First-principles data

crystal & symmetry & theory & remark & static dielectric constant & experiment \\
\hline
Cd$_4$Te$_3$S & Pmm2 & r2SCAN and r2SCAN+rVV10 & - & 10.5 & - \\
NaCrSe$_2$ & R$\bar{3}$m & r2SCAN and HSE06 & - & 11.6 & - \\
Ga$_2$V$_2$O$_7$ & C2/c & r2SCAN+U and HSE06 & - & 16.4 & - \\
NaBO2 & R-3c & DFT (r2SCAN) & - & 6.8 & - \\
Sb$_2$Te$_5$ & C2/m & r2SCAN and r2SCAN+rVV10 & - & 41.8 & - \\
MgAl$_2$Se$_4$ & I$\bar{4}$ & r2SCAN and r2SCAN+rVV10 & - & 7.4 & - \\
Rb$_3$Ta(O$_2$)$_4$ & I$\bar{4}$2m & DFT (r2SCAN) & - & 8.0 & - \\
Li$_3$Nb$_4$O$_{12}$ & P1 & r2SCAN and HSE06 & - & 39.2 & - \\
Cs$_2$DyCl$_5$ & Pnma & r2SCAN and r2SCAN+rVV10 & has imaginary modes & 6.7 & - \\
GeO2 & Ama2 & DFT (r2SCAN) & - & 4.9 & GeO2 (P42/mnm): static permittivity 14.5 (single crystal, in the basal plane, infrared reflectance) \\
MgGe(SO$_4$)$_3$ & R3c & DFT (r2SCAN) & - & 6.3 & - \\
Mg14FeVO16 & Pmmm & r2SCAN+U and HSE06 & - & 10.1 & - \\
Ba2NbVO6 & I4/mmm & r2SCAN+U and HSE06 & - & 34.5 & - \\
FeRhTeO$_6$ & P4$_2$nm & r2SCAN+U and HSE06 & - & 12.8 & - \\
AlVO$_4$ & P2/c & DFT (r2SCAN) & - & 31.7 & - \\
fluorite-type CoF$_2$ & - & r2SCAN+U and HSE06 & - & 8.3 & CoF2 (rutile, P42/mnm): static permittivity 4.91 (single crystal, along c, 300 K, infrared reflectivity) \\
pharmacolite (CaHAsO$_4$·2H$_2$O) & - & r2SCAN and r2SCAN+rVV10 & - & 6.5 & - \\
Cu$_2$MgSiSe$_3$S & Cm & DFT (r2SCAN) & - & 9.0 & - \\
Ba3MgSi2O8 & P-3 & DFT (r2SCAN) & - & 19.1 & - \\
Sr$_6$Y$_2$Al$_4$O$_{15}$ & C2 & DFT (r2SCAN) & - & 16.7 & - \\
ZnGeAsP & I2$_1$2$_1$2$_1$ & DFT (r2SCAN) & - & 13.4 & - \\
Bi$_3$In$_5$S$_{12}$ & C2/m & DFT (r2SCAN) & - & 43.1 & - \\
Mg5ZnO6 & C2/m & DFT (r2SCAN) & - & 11.4 & - \\
SiO2 & C2/m & DFT (r2SCAN) & has imaginary modes & 3.2 & SiO2 (amorphous): static permittivity 3.75 (300 K) \\